Computed values

r2SCAN gives Ir2YSi2 (I4/mmm) a density of 10.73 g/cm³, a cohesive energy per atom of 6.72 eV/atom and a N(EF) of 0.35 per eV per atom. VASP (PBEsol, Makov-Payne) predicts that threefold F in HfO2, 4.6 nm on 1.6 nm of SiO2 with a dipole of −0.2 V has a BE of 0.000 eV, a log₁₀(ΔVth/mV) of -0.0614, a log10 gate leakage (A/cm^2) of -5.42 and a log10 of the RTN magnitude in µV of 2.57. r2SCAN+rVV10 gives ZrTiAs (I4/mmm) a formation energy per atom of -1.13 eV/atom. r2SCAN gives rock-salt ZrS (Fm-3m) a density of 5.74 g/cm³, a decomposition energy (negative if stable) of 298 meV per atom, a cohesive energy per atom of 5.88 eV/atom and a N(EF) of 0.66 per eV per atom. Our DFT code (r2SCAN) predicts that BP:Be (N_Be = 10^18 cm⁻³, T_growth = 1100 °C, anion share = 0.2) has a log10 p (cm^-3) of 17.82, an acceptor ionization energy of 0.0727 eV and a supersaturation Δμ of -0.612 eV. r2SCAN+rVV10 predicts that In2TeSe4 (I4/m) has a magnetic moment of 0.00 μB per atom. r2SCAN+rVV10, averaged at 300 K predicts that scheelite-type WPbO4 has an avg. mh* of 1.60 m₀. BEEF-vdW gives Zr2BiF11 (Pba2) a formation energy per atom of -3.44 eV/atom. r2SCAN+D4 gives AgXeI (P4/nmm) a magnetic moment of 0.00 μB per atom. HSE06 gives Be3BN3 (P63) a computed smallest valence-to-conduction band separation at the same k-point of 5.29 eV. r2SCAN predicts that Mg2CN2Cl2 (P-3m1) has a formation energy per atom of -1.32 eV/atom. PBE gives AcIr2B2 (Fddd) a density of 13.09 g/cm³, a cohesive energy per atom of 6.85 eV/atom and a N(EF) of 0.38 per eV per atom. HSE06 gives ⅓ CF3 + ⅓ F + ⅓ N on Si(111) at +3% strain an ionization potential of 6.49 eV and an electron affinity of 5.57 eV. HSE06 defect energies with mass action predicts that MoS2:Nb (N_Nb = 10^20.51 cm⁻³, T_growth = 1100 °C, anion share = 0.7) has a log10 p (cm^-3) of 20.51 and a supersaturation Δμ of -0.0458 eV. r2SCAN gives SrZnH4 (I41/a) a magnetic moment of 0.00 μB per atom. Our DFT code (PBE-D3) gives SiH3(NR₂) with R = C(C)(C)C at 200 °C a saddle-point energy on oxide of 0.01 eV and a ΔEr on the oxide surface of -0.95 eV. PBE gives Cu2Ni2CsSe2 (Cmmm) a volume of 20.1 Å^3/atom. r2SCAN+rVV10 gives PtK2As2 (Cmcm) a magnetic moment of 0.00 μB per atom. r2SCAN gives a (001) slab of PdAcGe2 (Immm) a work function φ of 2.99 eV. r2SCAN predicts that Al4Co2Ca4Si9 (P-3m1) has a volume of 19.5 Å^3/atom. band alignment (HSE06, as a correction to r2SCAN+rVV10) predicts that a (001) slab of InBe2F7 (P21) (against: InP) has a HSE06 conduction band offset relative to InP for the most stable surface of 0.63 eV, a HSE06 valence band offset (hole barrier) from InP at the most stable surface of 6.30 eV and a minimum band offset relative to InP (HSE06) of 0.63 eV. r2SCAN gives LaPt2B (P6222) a formation energy per atom of -1.01 eV/atom. VASP (PBEsol with hybrid band edges) gives ZnO grown in a hydrogen ambient (10^0 bar, 1000 °C, anion share 1) with Li at a doping level of 10^15.3 cm⁻³ and given a post-growth anneal at 950 °C (remark: hydrogen from H2 or its compound with the anion, whichever gives it the lower chemical potential) an electronic chemical potential μe at T = 300 K of 1.42 eV, a base-10 logarithm of the equilibrium solubility in cm⁻³ of 20.61 and a supersaturation Δμ of -1.47 eV. a learned potential, on slabs that it relaxed and DFT didn't predicts that Cu2BaO2 (I41/amd) (face: (0 0 1)) has a weighted surface energy ⟨γ⟩ from the Wulff construction (slabs optimised with an ML potential, not with DFT) of 0.87 J/m^2, a percentage area of the dominant form in the equilibrium habit, from slabs optimised with a machine-learned interatomic potential and not DFT of 35 %, a Wulff shape flatness (MLIP-relaxed slabs, no DFT relaxation) of 1.01, an elongation of the equilibrium crystal shape from slabs relaxed with a machine-learned potential rather than DFT of 1, a sphericity of the equilibrium crystal shape from slabs relaxed with a machine-learning potential rather than DFT of 0.94 and an area fraction of {001} facets in the Wulff shape (MLIP-relaxed slabs, no DFT relaxation) of 0.0 %. r2SCAN gives Cu2Ba2O3 (C2/m) a formation energy per atom of -1.83 eV/atom. HSE06 gives AlSbO4 (Cmmm) a computed smallest valence-to-conduction band separation at the same k-point of 3.82 eV. HSE06 predicts that InKClF3 (Cmcm) has a computed energy band gap of 5.73 eV. VASP (PBE+U) predicts that the Be center in Al26Ga10N36 has an energy of the defect level above the VB edge of 0.9994 eV, a log₁₀ of the hole capture constant cp of -5.01 cm³/s, a luminescence photon energy of 2.78 eV and a coefficient of radiative electron capture of 0.178 10⁻¹³ cm³/s. r2SCAN predicts that CsCl-type ZnSc has a formation energy per atom of -0.41 eV/atom. As measured, ZnSc (Pm-3m) has a formation enthalpy of -83 kJ/mol (298 K, high-temperature direct synthesis calorimetry). r2SCAN gives Cu3BrCl2 (Imm2) a density of 4.66 g/cm³, a decomposition energy (negative if stable) of 54 meV per atom and a cohesive energy per atom of 3.08 eV/atom. r2SCAN+rVV10 predicts that a (01-11) slab of Al2SrGe2 (P-3m1) has a surface formation energy of 0.71 J/m^2. HSE (33% exact exchange) defect energies in mass action gives GaP:Be (N_Be = 10^17.1 cm⁻³, T_growth = 750 °C, anion share = 0.4) a log10 p (cm^-3) of 17.07 and a supersaturation Δμ of -0.674 eV.